First-principles data

Task: estimate the DFT (r2SCAN) result for Ca3Hf2N4 [P-3m1].
Answer: volume 15.2 Å³/atom

Task: estimate the DFT-PBEsol result for Ti2ScN3 [Immm, orthorhombic].
Answer: volume 9.8 Å³/atom

Task: estimate the r2SCAN+rVV10 result for NiNb2Se6 [P-3m1, trigonal].
Answer: volume 21.0 Å³/atom

Q: What does hybrid DFT (HSE06) give for KBa2CrO8P [R3m, rhombohedral]?
A: The volume is 15.2 Å³/atom.

Q: What does DFT (r2SCAN) give for Zr2CeGeO8 [I-42m, tetragonal]?
A: The volume is 11.8 Å³/atom.

Task: estimate the DFT (r2SCAN) result for Mg3Dy [Fm-3m, cubic].
Answer: volume 24.2 Å³/atom
In the lab, it shows a volume of 23.99 Å³/atom (diffraction).

Q: What does DFT (r2SCAN) give for Y2Ca3Te2SeS2 [R3m, rhombohedral]?
A: The volume is 26.1 Å³/atom.

Task: estimate the r2SCAN+rVV10 result for LaSc2Te4 [Cmcm].
Answer: volume 29.9 Å³/atom